Simulation summary

KLuS2 (No. 166), +3% equibiaxial strain in (10-10) by r²SCAN+rVV10 → E_strained − E_unstrained 13.90 meV atom⁻¹, ⟨σ_∥⟩ (tension positive) 2.950 GPa
MoO9W2 (No. 164), +1.6% strain applied along the [0001] axis by DFT (r2SCAN) → volume 13.7 Å³ per atom
Ca2O6PtTi (No. 12), -1% equibiaxial strain in (010) by MACE-MPA-0+D3(BJ) (machine-learned potential) → volume 11.1 Å³ per atom
AlTaO4 (Cmc21), +1.5% biaxial strain in the (001) plane by DFT-PBE (remark: doubtful) → electron effective mass m* 2.28 m_0
GeO10Zr4 (No. 139) by DFT-PBEsol → mass per unit volume 6.261 g cm⁻³, mean distance to the closest neighbouring atom 2.168 Å, a-axis length 3.551 Å, c lattice constant 25.13 Å, avg. NN distance at the Ge site (8 neighbors) 2.139 Å
B3Ga3N4P2 (No. 187) by rev-vdW-DF2 → volume 15.3 Å³ per atom
PbSi3C2Ge2 (P3m1), at 6 GPa by rSCAN → mean density of states in a window of roughly ±0.2 eV centred on E_F 0.162 states/eV per atom
Hf2O8SnZr (No. 121) by DFT-PBE → calculated E_g (direct) 3.741 eV
BiVO4 (P-1), at 5 GPa by r²SCAN+rVV10+SOC → calculated E_g (direct) 1.944 eV
AlNbO4 (No. 115), at p = 12 GPa by DFT-PBE (remark: doubtful) → electron effective mass m* 0.71 m_0
hexagonal Li3Sb (P63/mmc), at 3 GPa by DFT-PBEsol → a-axis length 4.520 Å, c lattice constant 7.997 Å, mass per unit volume 3.346 g cm⁻³, mean distance to the closest neighbouring atom 2.597 Å, shortest Li–neighbor distance in the first coordination shell 2.585 Å, longest Li bond length in the first coordination shell 2.968 Å [experiment: Li3Sb (α, P63/mmc) at ambient pressure: density 2.98 g/cm³ (X-ray density); Li3Sb (α, hexagonal, P63/mmc) at ambient pressure: a = 4.701 Å]
AlGa3N4 (No. 38), +2% axial strain along [010] at fixed cross-section by DFT-PBEsol → ε_s 10.2
matlockite-type BaBrF (No. 129) by DFT-PBEsol (remark: without LO-TO splitting) → highest optical phonon frequency at Γ 263 cm⁻¹
C15 TaCo2 (Fd-3m) by DFT-PBE → mean density of states in a window of roughly ±0.2 eV centred on E_F 1.422 states/eV per atom, spin polarization around the Fermi energy -20.34 %, largest on-site spin moment 0.337 Bohr magnetons
LiIrGa2 (Fm-3m) by DFT-PBEsol → volume 13.6 Å³ per atom [experiment: volume 13.53 Å³/atom (diffraction)]
AlCdGa3MgO8 (No. 160) by DFT (LDA) → electron effective mass m* 0.27 m_0
Mg2N4SiSn (No. 82), at p = 8 GPa by GW (G0W0@PBE) → calculated E_g (direct) 4.084 eV
Te5Tl2 (No. 87) by DFT-PBEsol (remark: without LO-TO splitting) → highest optical phonon frequency at Γ 151 cm⁻¹
GePdPtSi (No. 31), at the lattice parameters of PtNiGeSi by rev-vdW-DF2 → DOS at the Fermi level 0.237 states/eV per atom
Hf4CoCu (C2/m), +1.5% uniaxial strain along [010] by DFT-PBE → net magnetic moment μ 0.11 μ_B/atom
Mo2ReS5Se, ultrathin sheet, uniaxial strain of +2% parallel to the shortest primitive vector by DFT-PBEsol → a-axis length 3.206 Å, unit-cell parameter b 16.59 Å, mean distance to the closest neighbouring atom 2.386 Å, separation of the outermost nuclei along the surface normal 3.215 Å, shortest Re–neighbor distance in the first coordination shell 2.344 Å, longest Re bond length in the first coordination shell 2.525 Å
thortveitite-type Mn2O7V2, -1.2% strain applied along the [010] axis by DFT-PBE → net magnetic moment μ 0.91 μ_B/atom
Ag5CuSn2 (No. 6) by DFT (r2SCAN) → mean density of states in a window of roughly ±0.2 eV centred on E_F 0.260 states/eV per atom
BiS3Sb, ultrathin sheet, +0.8% equibiaxial in-plane strain by GLLB-SC → calculated energy gap 1.66 eV
Al6CuNi4Pt (No. 6) by PET-OMat-S (machine-learned potential) → volume 12.7 Å³ per atom
Ba2Cu3O7Y (No. 47) by LDA+U (remark: doubtful) → mean density of states in a window of roughly ±0.4 eV centred on E_F 0.280 states/eV per atom
Co3Cu3Ni4 (No. 156), -2% equibiaxial strain in (0001) by EAM (force field) → E_strained − E_unstrained 10.68 meV atom⁻¹, ⟨σ_∥⟩ (tension positive) -7.966 GPa
TiPtSi2 (Pmn21) by rVV10 → volume 14.8 Å³ per atom
CdSe (F-43m), on the lattice of CdS by DFT (r2SCAN) → calculated energy gap 1.29 eV [experiment: unstrained CdSe (zincblende, F-43m): band gap 1.7 eV (300 K)]
Al2NP (No. 156) by hybrid DFT (HSE06) → calculated E_g (direct) 0.208 eV
Al3NiPt (No. 156), -1.6% strain applied along the [1-100] axis by DFT-PBE → calculated energy gap 0.00 eV
FeH6MgPb (No. 216) by GW (G0W0@PBE) → calculated energy gap 1.26 eV